Calculated properties

With PBE+U, we obtain for cubic SrTiO3 (Pm-3m) (-0.8% uniaxial strain along [111]) (remark: without LO-TO splitting) a highest phonon wavenumber at q = 0 (without LO–TO splitting) of 540 cm-1. Measurements on unstrained SrTiO3 (cubic perovskite, Pm-3m) find a highest zone-centre phonon of 546 cm⁻¹ (earlier experimental reports).
With MACE-MPA-0 (machine-learned potential), we obtain for B1 InAs a shear modulus (VRH average) of 26.86 GPa, an aggregate Young's modulus Y (VRH) of 70.59 GPa, a second-order elastic constant C11 of 123.0 GPa, a second-order elastic constant C12 of 33.31 GPa, a second-order elastic constant C44 of 18.81 GPa and a Voigt-Reuss-Hill Poisson ratio ν_VRH of 0.314. Experimentally, InAs (F-43m) has a shear modulus of 28 GPa, a Young's modulus of 74 GPa and a Poisson's ratio of 0.28 (polycrystal).
Calculations on ordered MgSe0.75S0.25 (No. 221) (strained +3.6% in shear between [001] and [110]) with SevenNet-l3i5+D3(BJ) (machine-learned potential) yield a strain energy Es of 3.206 meV per atom and a shear stress of 1.481 GPa.
Calculations on W2Co (No. 69) with r2SCAN (remark: doubtful: it includes the strain energy of another functional's geometry) yield an E_form of 0.19 eV/atom.
Calculations on YHfRu2 (No. 123) (biaxial ε∥ = -2.4%, (001) plane) with PW91 yield a calculated band-gap energy of 0.00 eV.
With r2SCAN, we obtain for HfZrNb2O8 (No. 3) a mean bond length between the Nb site and its 6 nearest neighbours of 2.056 Å.
Calculations on Ta4Co6RhCu (No. 8) with PBEsol yield a D(E) averaged from about 0.4 eV below to about 0.4 eV above EF of 1.273 states/eV per atom, a spin polarization near the Fermi level of -8.01 % and a maximum local spin moment of 0.883 μ_B.
With PBE, we obtain for W2MoO9 (No. 65) (+1.5% strain applied along the [001] axis) a strain energy Es of 5.035 meV per atom and an axial stress under uniaxial loading (tensile positive) of 8.137 GPa.
With HSE06, we obtain for zincblende YN (remark: doubtful: it includes the strain energy of another functional's geometry) an energy relative to the rock-salt phase of 285.1 meV per atom.
With GW (G0W0 from PBE), we obtain for Sc2InGaO6 (No. 187) a calculated band-gap energy of 3.52 eV.
With PBE+D3, we obtain for CsAu (No. 221) (same cell size and shape as RbAu) (remark: without LO-TO splitting) a highest phonon wavenumber at q = 0 (without LO–TO splitting) of 78 cm-1.
With GFN1-xTB (tight binding), we obtain for ordered InP0.8As0.2 (No. 44) (+1.5% strain applied along the [010] axis) a cell volume per atom of 27.0 A^3/atom.
Calculations on Cu4As2Se (No. 187) with r2SCAN yield a cell volume per atom of 18.4 A^3/atom.
With PBE, we obtain for LiNi6AsP3 (No. 187) an E_form of -0.47 eV/atom.
Calculations on Si with LDA yield a bulk modulus K of 93 GPa. Measurements on Si (Fd-3m) find a bulk modulus of 97.8 GPa (single crystal, 293 K, from single-crystal elastic constants).
With LDA, we obtain for MgGaInO4 (No. 74) an orientationally averaged effective hole mass (harmonic average) of 1.349 mₑ.
With r2SCAN, we obtain for CrTiN2 (No. 194) (same cell size and shape as CrMoN2) a net magnetization of 0.51 Bohr magnetons per atom.
Calculations on ordered Mg0.8Cd0.2O (No. 71) with PBEsol yield a cell volume per atom of 10.2 A^3/atom.
With PBE, we obtain for Ba2SbI (No. 123) (biaxial ε∥ = +0.8%, (001) plane) a relative change in the (001) interplanar spacing of -0.123 %.
Calculations on InAlAsSb (No. 160) (biaxial ε∥ = -2.4%, (0001) plane) with PBE0 yield a calculated band-gap energy of 1.20 eV.
With MACE-MPA-0 (machine-learned potential), we obtain for In2Ga4ScAlS12 (No. 1) (remark: doubtful: it relaxed to a cell whose proportions differ from the given one's by over 8%) a lowest ω_opt(Γ) (< 0 if imaginary) of 45.89 cm-1.
With GFN1-xTB (tight binding), we obtain for SiC (P63/mmc) (at 4 GPa) (remark: without LO-TO splitting) a highest phonon wavenumber at q = 0 (without LO–TO splitting) of 916 cm-1. Experiment gives SiC (3C (zinc blende), F-43m) at ambient pressure a highest zone-centre phonon of 797.5 cm⁻¹ (292 K, FTIR reflectance).
Calculations on InB2N3 (P63/mcm) with rev-vdW-DF2 yield an orientationally averaged effective hole mass (harmonic average) of 1.073 mₑ.
Calculations on HfSeS (No. 164) (biaxial ε∥ = +1.5%, (0001) plane) with PBE+D3(BJ) yield a unit cell dimension a of 3.718 Å, a c of 23.57 Å, a theoretical density of 6.816 g/cm3, an average distance from each atom to its closest neighbor of 2.617 Å, a smallest first-neighbour distance of selenium of 2.669 Å and a longest center-to-vertex distance in the Se coordination polyhedron of 2.669 Å.